Calculated properties

When In2NAs (P3m1) is calculated with PET-MAD-S 1.6 (machine-learned potential) (remark: without LO-TO splitting), the highest optical phonon frequency at Γ is 539 cm⁻¹. We ran SCAN on TaNb3AsP3 (Cm) ((001) in-plane biaxial strain of +3%) (remark: doubtful) and found that its near-Fermi-level density of states (DOS, window half-width ≈ 0.2 eV) is 0.130 states/eV per atom. When ZnSc2SiO6 (I4/m) (at 8 GPa) is calculated with LDA (remark: doubtful), the harmonic mean of the directional hole effective masses is 1.232 m_e. We ran WC on Mg2AgCd (Fm-3m) and found that its calculated energy gap is 0.00 eV. When ZnGeN2 (P-6m2) is calculated with PBE+D3(BJ), the unit cell dimension a is 3.254 Å, the unit-cell edge length c is 5.638 Å, the ρ is 5.332 g cm⁻³, the average distance from each atom to its closest neighbor is 1.879 Å, the shortest N–X distance (X in the first shell) is 1.879 Å and the largest N–ligand distance in the first coordination shell is 1.879 Å. We ran GGA-PBEsol on berthierite (FeSb2S4) (uniaxial strain ε = -2.4% along [100]) (remark: doubtful) and found that its average volume per atom is 18.7 Å³/atom. In experiments on unstrained FeSb2S4 (Pnma), the volume is 21.65 Å³/atom (diffraction). When La3YO6 (Cm) (+2% (001) biaxial strain, out-of-plane dimension fixed) is calculated with GGA-PBEsol, the electron effective mass m* is 1.20 m_e. When Pt2Si (I4/mmm) (-0.5% biaxial strain in the (001) plane) is calculated with GGA-PBEsol, the lowest optical-branch frequency at the BZ center (negative for an imaginary mode) is 134.6 cm⁻¹. When Ba2LaRuO6 (C2/m) (under 5 GPa pressure) is calculated with HSE06@PBE, the largest single-site spin moment (m_max) is 1.997 μB. In experiments on Ba2LaRuO6 (C2/m) at ambient pressure, the ordered moment is 1.96 μB (for Ru, give or take 0.1, by neutron diffraction). When Ge3Si7 (Cm) is calculated with GFN1-xTB (tight binding), the average volume per atom is 22.6 Å³/atom. When tetragonal GeO2 is calculated with HSE06@PBE, the calculated energy gap is 3.41 eV. When it is measured, the band gap is 4.68 eV (rutile). When ST12 C is calculated with MACE-MPA-0 (machine-learned potential), the B_0 is 442 GPa. In experiments on C (diamond, Fd-3m), the bulk modulus is 443 GPa. We ran PW91 on TiCo6Ge6 (P6/mmm) and found that its near-Fermi-level density of states (DOS, window half-width ≈ 0.4 eV) is 0.766 states/eV per atom. We ran PBEsol+D3(BJ) on CdMgSe2 (P3m1) and found that its average volume per atom is 26.4 Å³/atom. We ran TPSS on Ga3Al2PAs4 (R3m) and found that its electron effective mass m* is 0.08 m_e. We ran r²SCAN+rVV10 on Hf4S7Se (P3m1) ((0001) in-plane biaxial strain of -1.5%) and found that its calculated energy gap is 1.08 eV. We ran LDA on RhPt2Pd2Au3 (P2/m) ((001) in-plane biaxial strain of -1%) and found that its near-Fermi-level density of states (DOS, window half-width ≈ 0.2 eV) is 1.310 states/eV per atom. We ran PBE+D4 on LiHgB2C2 (P-3m1) and found that its average volume per atom is 10.3 Å³/atom. We ran r²SCAN+rVV10 on ReSSe (R3m) and found that its near-Fermi-level density of states (DOS, window half-width ≈ 0.2 eV) is 0.938 states/eV per atom, its average Fermi velocity is 2.383 10⁵ m/s, its Voigt–Reuss–Hill shear modulus is 12.99 GPa, its VRH Young's modulus is 34.33 GPa, its elastic constant C11 is 59.52 GPa and its elastic constant C12 is 2.14 GPa. We ran rev-vdW-DF2 on 1T-NbTe2 (P-3m1) and found that its near-Fermi-level density of states (DOS, window half-width ≈ 0.2 eV) is 0.713 states/eV per atom, its average Fermi velocity is 4.157 10⁵ m/s, its Voigt–Reuss–Hill shear modulus is 24.46 GPa, its VRH Young's modulus is 60.12 GPa, its elastic constant C11 is 104.5 GPa and its elastic constant C12 is 24.49 GPa. We ran PET-OMAD-S+D3(BJ) (machine-learned potential) on Cu3BiS3 (P212121) ((100) in-plane biaxial strain of -3.6%) and found that its strain energy is 13.20 meV atom⁻¹ and its average in-plane stress (tensile positive) is -3.312 GPa. When K3SbTe4 (R3c) is calculated with GGA-PBE, the E_f is -0.66 eV atom⁻¹. When LaAlInN3 (P3m1) is calculated with PBE+SOC, the electron effective mass m* is 0.47 m_e. When SrGa2ZrO6 (R32) is calculated with GGA-PBEsol, the harmonic mean of the directional hole effective masses is 2.117 m_e.